First-principles data

monoclinic Pt5Li4O12 [P2/m] was studied in DD-r²SCANH with spin-orbit coupling, where its theoretical band-gap energy equals 3.21 eV.

monoclinic BiNa5O5 [C2/m] was studied in r2SCAN, where its theoretical band-gap energy equals 1.54 eV.

Within HSE06, monoclinic trilead tetraoxide [C2/m] is found to have a theoretical band-gap energy of 2.11 eV. As measured, Pb3O4 (P42/mbc) has a band gap of 2.1 eV (powder, optical).

tetragonal caesium hexachloromolybdate(IV) [I4/mmm] was studied in r²SCAN+U+rVV10, where its theoretical band-gap energy equals 1.27 eV.

Within r2SCAN, cubic YCs3F6 [Pm-3n] is found to have a theoretical band-gap energy of 6.24 eV.

monoclinic PaO2I [C2/m] was studied in HSE06, where its theoretical band-gap energy equals 1.74 eV.

orthorhombic silver bismuth diselenide [Pnma] was studied in HSE06, where its theoretical band-gap energy equals 1.34 eV. Measurements on AgBiSe2 (P-3m1) find a band gap of 0.6 eV (at an unstated temperature).

Within r2SCAN, rhombohedral ReBaF6 [R-3m] is found to have a theoretical band-gap energy of 2.61 eV.

MnVCl5 [C2/m] was studied in r²SCANh, where its theoretical band-gap energy equals 1.93 eV.

tetragonal AlMnMgH6 [P4/nmm] was studied in r2SCAN, where its theoretical band-gap energy equals 2.03 eV.

Within HSE06, rhombohedral IrInF6 [R-3] is found to have a theoretical band-gap energy of 3.79 eV.

orthorhombic NiVTi [Cmcm] (treated as non-magnetic) was studied in r2SCAN, where its theoretical band-gap energy equals 0.00 eV.

tetragonal TlCsF4 [P4/mmm] was studied in HSE06, where its theoretical band-gap energy equals 3.86 eV.

rhombohedral barium carbonate [R3m] was studied in r²SCAN0, where its theoretical band-gap energy equals 7.53 eV.

Within r2SCAN, orthorhombic ReEuB4 [Cmmm] is found to have a theoretical band-gap energy of 0.00 eV.

tetragonal Fe2SmBaO5 [P4/mmm] was studied in HSE06 (remark: 4f levels left out), where its theoretical band-gap energy equals 1.60 eV.

monoclinic BiPbO2F [P21/m] was studied in an optimally tuned hybrid with spin-orbit coupling, where its theoretical band-gap energy equals 3.40 eV.

tetragonal calcium silicon nitride [I-42d] was studied in HSE06, where its theoretical band-gap energy equals 5.40 eV. Experimentally, CaSiN2 (orthorhombic, Pbca) has an optical gap of 4.16 eV (powder, diffuse reflection spectrum).

orthorhombic ZnBaSb2 [Imm2] was studied in HSE06, where its theoretical band-gap energy equals 0.00 eV.

tetragonal Zn4LiP3 [I-4m2] was studied in r²SCAN+rVV10, where its theoretical band-gap energy equals 0.46 eV.

orthorhombic W3Ta4BH [Amm2] was studied in r2SCAN, where its theoretical band-gap energy equals 0.00 eV.

monoclinic ReZrSr2O6 [P21/c] was studied in r2SCAN, where its theoretical band-gap energy equals 1.31 eV.

hexagonal Na3Bi2P3O12 [P63/m] was studied in DD-r²SCANH with spin-orbit coupling, where its theoretical band-gap energy equals 5.49 eV.

Within r2SCAN, rhombohedral WBaRa2O6 [R-3] is found to have a theoretical band-gap energy of 3.22 eV.